PBE gives orthorhombic PbGe₉ (Imm2, #44) (uniaxial [100] strain of -3%) a unit-cell parameter a of 4.030 angstrom, a length of lattice vector b of 20.91 angstrom, a c-axis lattice parameter of 5.981 angstrom, a calculated density of 5.673 g cm⁻³, a mean distance to the closest neighbouring atom of 2.516 angstrom and a shortest bond length from Pb to its first coordination sphere of 2.698 angstrom.
PET-OMat-S (machine-learned potential) gives RuWO5 (Amm2) (-1.5% biaxial strain in the (100) plane) a volume per atom of 13.0 Å^3/atom.
r2SCAN gives Cs2AgSbBr6 double perovskite (Fm-3m) (-3% biaxial strain in the (001) plane, other dimensions held) a mean distance to the closest neighbouring atom of 2.952 angstrom, a shortest bond length from Ag to its first coordination sphere of 2.699 angstrom and a longest Ag bond length in the first coordination shell of 2.830 angstrom.
r2SCAN+D3(BJ) gives monoclinic Ga₆PAs₅ (Cm, #8) (-2.25% (001) biaxial strain, out-of-plane dimension fixed) an effective mass of electrons of 0.07 m_0.
LAK predicts that monoclinic NbW₃S₈ (Cm, #8) has an electronic density of states near the Fermi level (within about 0.4 eV) of 0.272 states/eV per atom.
r2SCAN predicts that a 2D sheet of BiInSe₃ has a theoretical E_g^dir of 1.848 eV.
PBE gives monoclinic Pt₅Pd₂NiSi₈ (Pm, #6) (uniaxial [010] strain of +2.4%) a longest Pt bond length in the first coordination shell of 2.952 angstrom and a mean transverse normal strain of -0.778 %.
r2SCAN gives Ga3AlAs4 (P3m1) (+3.6% uniaxial strain along [0001]) a unit-cell parameter a of 3.977 angstrom, a c-axis lattice parameter of 13.65 angstrom, a calculated density of 4.760 g cm⁻³, a mean distance to the closest neighbouring atom of 2.462 angstrom, a shortest bond length from Al to its first coordination sphere of 2.459 angstrom and a longest Al bond length in the first coordination shell of 2.528 angstrom.
PBE predicts that layered hexagonal aluminium nitride (biaxial ε_∥ = -0.75%, (101̄0) plane) has a theoretical VBM–CBM gap of 3.33 eV. Experimentally, unstrained AlN (wurtzite, P63mc) has a band gap of 6.2 eV (300 K, direct).
PBEsol predicts that cubic NbV (Pm3̄m, #221) has an electronic density of states near the Fermi level (within about 0.2 eV) of 1.788 states/eV per atom, an average Fermi velocity of 4.177 10⁵ m/s, a Voigt–Reuss–Hill shear modulus of 22.31 GPa, a Young's modulus E in the Hill approximation of 64.34 GPa, a second-order elastic constant C11 of 266.3 GPa and a second-order elastic constant C12 of 144.6 GPa. As measured, NbV (alloy, Im-3m) has a shear modulus of 39.7 GPa (Hill average of constants from in-situ neutron diffraction) and a Young's modulus of 109.7 GPa (Hill average of constants from in-situ neutron diffraction).
LDA gives monoclinic MnCl₂ (manganous chloride) (C2/m, #12) ([010], [100] shear strain component = +3%) (remark: doubtful) a direction-averaged hole mass m_h (harmonic mean) of 1.931 m_0.
PBE+D3 gives orthorhombic GeSiO₄ (Cmmm, #65) an effective mass of electrons of 0.31 m_0.
PBEsol predicts that ScPb2PS6 (Fm-3m) (at 4 GPa) has a unit-cell parameter a of 9.207 angstrom, a calculated density of 5.809 g cm⁻³, a mean distance to the closest neighbouring atom of 2.423 angstrom, a shortest bond length from Sc to its first coordination sphere of 2.418 angstrom, a longest Sc bond length in the first coordination shell of 2.418 angstrom and a volume strain ε_V of -4.718 %.
PBEsol predicts that orthorhombic Sn₃Se₂Te (Immm, #71) has an E_form of -0.38 eV atom⁻¹.
PET-MAD-S 1.6+D3(BJ) (machine-learned potential) predicts that rhombohedral MoAsBr (R3m, #160) has a bulk modulus B of 58 GPa.
PBE predicts that olivine-type beryllium aluminium oxide has an E_form of -2.97 eV atom⁻¹. Experiment gives BeAl2O4 (Pnma) a formation enthalpy of -2280 kJ/mol (298 K).
PBEsol predicts that Nb2ZrO6 (Immm) (-2.25% biaxial strain in the (001) plane) has an electronic density of states near the Fermi level (within about 0.2 eV) of 0.961 states/eV per atom.
AM05 predicts that KLaHf2O6 (Fm-3m) (on the lattice of KLaTi2O6) has an effective mass of electrons of 1.63 m_0.
PET-OMat-S (machine-learned potential) gives monoclinic NaLiPd₆ (C2/m, #12) (biaxial ε_∥ = -1%, (001) plane) an E_strain of 1.306 meV atom⁻¹ and an average in-plane stress (σ_xx + σ_yy)/2 (tensile > 0) of -1.338 GPa.
HSE06 predicts that hexagonal AlBN₂ (P6̄m2, #187) (2 GPa) has a theoretical E_g^dir of 3.452 eV.
MS2 predicts that monoclinic Cr₃Se₄ (uniaxial ε_[010] = +2%, ε_⊥ = 0) has an electronic density of states near the Fermi level (within about 0.2 eV) of 0.256 states/eV per atom, an electron spin polarization in an energy window around E_F of 89.19 %, a max. atomic spin moment m_s of 3.508 μ_B, an E_strain of 3.055 meV atom⁻¹ and a uniaxial tensile stress (negative in compression) of 2.544 GPa. In experiments on unstrained Cr3Se4 (C2/m), the ordered moment is 4 μB (for Cr, 4.2 K, Cr I site).
PBE+D2 gives Si5Ge3 (P-43m) (at 1.5 GPa) a lowest optical phonon frequency at Γ (imaginary shown as negative) of 90.11 cm-1.
rev-vdW-DF2 predicts that trigonal TaSnPtS₆ (P3m1, #156) (2 GPa) has a unit-cell parameter a of 3.519 angstrom, a c-axis lattice parameter of 16.29 angstrom, a calculated density of 6.532 g cm⁻³, a mean distance to the closest neighbouring atom of 2.478 angstrom, a shortest bond length from Sn to its first coordination sphere of 2.545 angstrom and a longest Sn bond length in the first coordination shell of 2.547 angstrom.
PBEsol gives orthorhombic SnSiO₄ (Cmmm, #65) (biaxial ε_∥ = +1.2%, (010) plane) a lowest optical phonon frequency at Γ (imaginary shown as negative) of 153.6 cm-1.
rev-vdW-DF2 predicts that orthorhombic WMo₃S₈ (Pmm2, #25) has an E_form of -1.02 eV atom⁻¹.
revPBE+D3(BJ) predicts that orthorhombic InLi₃Se₂ (Cmme, #67) has a lowest optical phonon frequency at Γ (imaginary shown as negative) of -116.3 cm-1.
PET-MAD-S 1.6 (machine-learned potential) gives tetragonal RhPtAl₂ (P4/mmm, #123) (biaxial ε_∥ = -2.25%, (001) plane) a lowest optical phonon frequency at Γ (imaginary shown as negative) of 89.50 cm-1.
PBE gives tetragonal Mg₃ZnS₂Se₂ (I4/mmm, #139) a volume per atom of 19.0 Å^3/atom.
PET-OMat-S (machine-learned potential) predicts that Au3In4Sn2 (P3m1) has a Voigt–Reuss–Hill shear modulus of 15.65 GPa, a Young's modulus E in the Hill approximation of 41.87 GPa, a second-order elastic constant C11 of 64.71 GPa, a second-order elastic constant C12 of 32.61 GPa, a second-order elastic constant C13 of 31.82 GPa and a second-order elastic constant C33 of 65.59 GPa.
PBE gives rhombohedral MgZnO₂ (R3̄m, #166) (biaxial ε_∥ = -2.4%, (0001) plane) a lowest optical phonon frequency at Γ (imaginary shown as negative) of 161.8 cm-1, a mean electronic dielectric constant ε_∞ of 3.986, an isotropically averaged refractive index n(λ → ∞) of 1.996 and a signed birefringence (n_ε − n_ω) of 0.010.
r2SCAN predicts that SiPb (I-4m2) has an electronic density of states near the Fermi level (within about 0.2 eV) of 0.452 states/eV per atom and an average Fermi velocity of 11.89 10⁵ m/s.
r2SCAN predicts that TaW3Ag (Cm) has a shortest bond length from Ag to its first coordination sphere of 2.717 angstrom and a longest Ag bond length in the first coordination shell of 3.238 angstrom.